SnGeO4 (P21/c), (010) surface, 9.3 Å film by SCAN → electron affinity 6.34 eV
3C-metallic silver by LDA → density of states within about 0.2 eV of the Fermi level 0.256 states/eV per atom, mean Fermi velocity 14.38 10⁵ m/s
La2SbBi (R-3m), (11-20) surface, 6.9 Å film by PBEsol → mean distance to the nearest neighbour 3.195 Å, distance between the film's outermost nuclei 4.815 Å, shortest distance between two atoms 3.133 Å
hexagonal diamond Si (P63/mmc), (11-20) surface, 7.6 Å film, hydrogen-capped by PBEsol → distance between the film's outermost nuclei other than H 5.710 Å, shortest distance between two atoms other than H 2.344 Å
GeSiO4 (#65), (100) facet, film 15.2 angstroms in thickness by PBEsol → electron affinity 5.20 eV
wurtzite indium monoantimonide (#186), (11-20) facet, film 9.4 angstroms in thickness by PBE → surface energy 0.31 J/m2
Zn2PI (#160), two-dimensional crystal, 1L by PBE+D3(BJ) (remark: doubtful) → electron affinity 3.26 eV
W3ReO12 (#123), nitrogen dopant on an oxygen site (site 2 of 5), 1 of 24 replaced by PBEsol (remark: doubtful: the average over energy may be far from the value at the Fermi level itself, and can even change the other way) → density of states within about 0.4 eV of the Fermi level 0.152 states/eV per atom
fluorite-type PtGa2 (Fm-3m) by PBEsol (remark: doubtful) → density of states within about 0.4 eV of the Fermi level 0.439 states/eV per atom
Rb4Ca3CdCl12 (#229) by SevenNet-l3i5+D3(BJ) (machine-learned potential) → elastic Debye temperature 233.9 K
C40 tantalum disilicide, (0001) facet, film 8.7 angstroms in thickness by PET-MAD-S 1.6 (machine-learned potential) → surface energy 2.25 J/m2
Li3BS3 (lithium orthothioborate) (#62), germanium dopant on a boron site, 1 of 4 replaced by HSE06 → computed widest gap near the Fermi level 1.579 eV, computed gap between filled and empty levels 1.536 eV, net spin moment of the cell 1 μB, largest spin moment on one atom 0.278 μB
Y2Sc2AlN5 (R3m) by PBEsol → formation energy -1.74 eV/atom
NaSb (#14), (001) facet, film 11.2 angstroms in thickness by PBE → surface energy 0.18 J/m2
AgCuAl2 (Pmmm), (110) surface, 8.2 Å film by PBEsol → density of states within about 0.2 eV of the Fermi level 0.333 states/eV per atom
HfZr2CN2 (#156), oxygen dopant on a nitrogen site (next to 3 Hf and 3 Zr), 1 of 8 replaced by SCAN → density of states within about 0.4 eV of the Fermi level 0.272 states/eV per atom
BN (boron nitride) (#187), neutral nitrogen vacancy (site 2 of 2), 36-atom simulation cell by rev-vdW-DF2 → net spin moment of the cell 0.999 μB, largest spin moment on one atom 0.095 μB
Ga5As3Sb2 (#8), neutral gallium antisite on the antimony site (site 2 of 2), 30-atom simulation cell by r2SCAN → mean outward shift of the defect site's first shell of neighbours -0.159 Å, largest shift of a host atom 0.181 Å
Ga2Al3As2Sb3 (#8) by PBE → mean electron effective mass 0.04 m_e
CaCdZn4Ge2 (#166) by PBE → density of states within about 0.4 eV of the Fermi level 0.329 states/eV per atom
TiTaCo6 (#123), neutral hydrogen at an interstitial site, 32-atom simulation cell by PBE → density of states within about 0.4 eV of the Fermi level 1.015 states/eV per atom
InSb7 (Im-3m) by PET-OMAD-S (machine-learned potential) (remark: doubtful: the cell and its end members may not have kept one structure) → energy of mixing from In and Sb in the I4/mmm structure -11.73 meV/atom
Na2AgSb (Cmcm) by PBE → lattice constant a 9.336 Å, lattice constant b 7.891 Å, lattice constant c 5.843 Å; vs measured: a = 9.29 Å (on the paper's own axes)
TaCu (#166), (11-20) facet, film 6.9 angstroms in thickness by ADP (force field) → surface energy 2.21 J/m2
PbCdSe2 (#31), (100) facet, film 4.0 angstroms in thickness by HSE06@PBE → ionization energy 5.49 eV
cubic calcium difluoride, neutral fluorine vacancy, Ca-rich environment, 24 atoms per supercell by PBEsol → formation energy 0.68 eV
TaMoS4 (#6) by PBE → density of states within about 0.2 eV of the Fermi level 0.436 states/eV per atom
Co2Ag (#139) by PBEsol → net magnetic moment 1.08 μB/atom
Mo2SSe2Te (P21/m), sheet, 2 layers by r2SCAN+D3(BJ) → mean electron effective mass 0.63 m_e
orthorhombic barium dichloride (#62), (001) facet, film 18.7 angstroms in thickness by PBE+D3 (remark: doubtful: it includes the strain energy of another functional's geometry) → surface energy 0.37 J/m2
TiNi4As2 (#136) by PET-OMat-S (machine-learned potential) → formation energy -0.41 eV/atom
TiCrCl6, two-dimensional crystal by PBEsol → net magnetic moment 0.50 μB/atom